First-principles data

formula	space group	case	functional	remark	result	experiment
silver nickel aluminum oxide AgNi<sub>2</sub>AlO<sub>4</sub>	I-42m	-	r2SCAN	-	largest single-site spin moment (m<sub>max</sub>) 1.589 Bohr magnetons	-
cesium neodymium sulfide CsNdS<sub>2</sub>	P6<sub>3</sub>/mmc	ε<sub>biax</sub> = +3% in the (0001) plane	PBEsol+SOC	-	largest single-site spin moment (m<sub>max</sub>) 2.879 Bohr magnetons; maximum absolute site-resolved orbital moment m<sub>orb</sub> 1.987 Bohr magnetons	-
barium calcium iron oxide Ba<sub>3</sub>CaFe<sub>2</sub>O<sub>9</sub>	P-3m1	-	r2SCAN	-	largest single-site spin moment (m<sub>max</sub>) 2.389 Bohr magnetons	-
MnGeO<sub>3</sub>	Pmma	-	HSE06	not the ground state	largest single-site spin moment (m<sub>max</sub>) 4.316 Bohr magnetons	MnGeO3 (orthopyroxene (enstatite type), Pbca): ordered moment 4.37 μB (for Mn, 1.1 K, first Mn sublattice, neutron diffraction)
Mg2V3O8	P63mc	on the lattice of Mg2Mo3O8	HSE06	-	largest single-site spin moment (m<sub>max</sub>) 0.857 Bohr magnetons	-
FePSe	Pmn2<sub>1</sub>	-	HISS	doubtful: it relaxed to a cell whose proportions differ from the given one's by over 8%	largest single-site spin moment (m<sub>max</sub>) 1.235 Bohr magnetons	-
PbRuTeO<sub>6</sub>	P312	pressure: 2.5 GPa	LAK	-	largest single-site spin moment (m<sub>max</sub>) 1.546 Bohr magnetons	-
LaGd2Al3Te6	P1	-	TPSSh	-	largest single-site spin moment (m<sub>max</sub>) 6.788 Bohr magnetons	-
stannite-type Cu<sub>2</sub>MnSnS<sub>4</sub>	-	ε<sub>biax</sub> = +1.5% in the (110) plane	HSE06	-	largest single-site spin moment (m<sub>max</sub>) 4.479 Bohr magnetons; strain-induced change in total energy 3.410 meV per atom; average in-plane stress (σ<sub>xx</sub> + σ<sub>yy</sub>)/2 (tensile > 0) 1.740 GPa	Cu2MnSnS4 (I-42m): ordered moment 4.28 μB (for Mn, at 2 K, by neutron diffraction, on a single crystal)
CsFeF6	R-3m	-	PBEsol	doubtful: two programs disagree under PBEsol	largest single-site spin moment (m<sub>max</sub>) 2.240 Bohr magnetons	-
yttrium molybdenum oxide YMoO<sub>3</sub>	Pnma	uniaxially strained by +2.4% along [001]	r2SCAN	not the ground state	largest single-site spin moment (m<sub>max</sub>) 1.925 Bohr magnetons; strain-induced change in total energy 3.326 meV per atom; tension-positive uniaxial stress 3.673 GPa	-
Tl2MnCl5Br	I4mm	on the lattice of Cs2MnCl5Br	r²SCAN0	-	largest single-site spin moment (m<sub>max</sub>) 3.421 Bohr magnetons	-
calcium indium vanadium fluoride CaInVF<sub>6</sub>	P312	uniaxially strained by -0.75% along [0001]	r²SCAN+rVV10	-	largest single-site spin moment (m<sub>max</sub>) 1.646 Bohr magnetons	-
CaCoOS	Cmc2<sub>1</sub>	-	PBEsol+SOC	-	largest single-site spin moment (m<sub>max</sub>) 2.052 Bohr magnetons; maximum absolute site-resolved orbital moment m<sub>orb</sub> 0.127 Bohr magnetons	CaCoOS (P63mc): ordered moment 2.72 μB (for Co, 8 K, neutron powder diffraction)
cesium osmium fluoride CsOsF<sub>6</sub>	R-3	-	MS0	-	largest single-site spin moment (m<sub>max</sub>) 2.262 Bohr magnetons	-
nickel rhenium oxide NiRe<sub>2</sub>O<sub>8</sub>	P-3m1	-	HSE06	-	largest single-site spin moment (m<sub>max</sub>) 1.764 Bohr magnetons	-
manganese mercury telluride Mn<sub>3</sub>HgTe<sub>4</sub>	P1	uniaxially strained by +1.5% along [010]	HSE12s	-	largest single-site spin moment (m<sub>max</sub>) 4.723 Bohr magnetons; strain-induced change in total energy 1.169 meV per atom; tension-positive uniaxial stress 0.740 GPa	-
VWTaO6	P42nm	-	HSE06	not the ground state	largest single-site spin moment (m<sub>max</sub>) 2.137 Bohr magnetons	-
silver copper fluoride AgCuF<sub>6</sub>	R-3	-	r2SCAN	-	largest single-site spin moment (m<sub>max</sub>) 1.069 Bohr magnetons	-
NiPtBr6	R-3	-	LAK	not the ground state	largest single-site spin moment (m<sub>max</sub>) 1.509 Bohr magnetons	-
CuSeO<sub>3</sub>	P-1	pressure: 8 GPa	rVV10	not the ground state	largest single-site spin moment (m<sub>max</sub>) 0.588 Bohr magnetons	CuSeO3 (monoclinic, P21/c) at ambient pressure: ordered moment 0.46 μB (for Cu, 1.5 K, neutron diffraction)
Eu2FeH6	Fm-3m	+1% biaxial strain in the (001) plane, other dimensions held	PBEsol	-	largest single-site spin moment (m<sub>max</sub>) 6.558 Bohr magnetons; strain-induced change in total energy 0.772 meV per atom; average in-plane stress (σ<sub>xx</sub> + σ<sub>yy</sub>)/2 (tensile > 0) 1.568 GPa	-
ScSbCo<sub>2</sub>O<sub>6</sub>	R3	-	r2SCAN	not the ground state	largest single-site spin moment (m<sub>max</sub>) 2.612 Bohr magnetons	-
Cd<sub>2</sub>MnI<sub>5</sub>Cl	Cm	-	PBEsol+SOC	-	largest single-site spin moment (m<sub>max</sub>) 4.358 Bohr magnetons; maximum absolute site-resolved orbital moment m<sub>orb</sub> 0.018 Bohr magnetons	-
OsHBr6	C2/m	at 2 GPa	LDA	-	largest single-site spin moment (m<sub>max</sub>) 1.123 Bohr magnetons	-
R-phase BiFeO<sub>3</sub>	-	ε<sub>biax</sub> = -2% in the (0001) plane	LAK	-	largest single-site spin moment (m<sub>max</sub>) 4.011 Bohr magnetons	unstrained BiFeO3 (perovskite, R3c): ordered moment 3.7 μB (for Fe, neutron diffraction)
calcium manganese fluoride CaMnF<sub>6</sub>	R-3	+1.5% biaxial strain parallel to (0001), zero out-of-plane strain	PBEsol	-	largest single-site spin moment (m<sub>max</sub>) 2.477 Bohr magnetons; strain-induced change in total energy 0.305 meV per atom; average in-plane stress (σ<sub>xx</sub> + σ<sub>yy</sub>)/2 (tensile > 0) 0.215 GPa	-
Ba2SrMn2O8	R-3m	-	r²SCAN+rVV10	-	largest single-site spin moment (m<sub>max</sub>) 1.536 Bohr magnetons	-
LiFeF4	Cmmm	+1.6% uniaxial strain along [100], other dimensions held	r²SCAN+rVV10	-	largest single-site spin moment (m<sub>max</sub>) 4.120 Bohr magnetons; strain-induced change in total energy 1.523 meV per atom; tension-positive uniaxial stress 2.808 GPa	-
stranskiite (CuZn<sub>2</sub>As<sub>2</sub>O<sub>8</sub>)	-	-	TPSSh	-	largest single-site spin moment (m<sub>max</sub>) 0.690 Bohr magnetons	-
Cd<sub>3</sub>Mn<sub>2</sub>SeTe<sub>4</sub>	I-4m2	lattice fixed to that of Cd<sub>3</sub>Zn<sub>2</sub>SeTe<sub>4</sub>	PBEsol+U	-	largest single-site spin moment (m<sub>max</sub>) 4.577 Bohr magnetons	-
CuBi2VO6	C2/m	on the lattice of CuBi2MnO6	HSE06	-	largest single-site spin moment (m<sub>max</sub>) 0.831 Bohr magnetons	-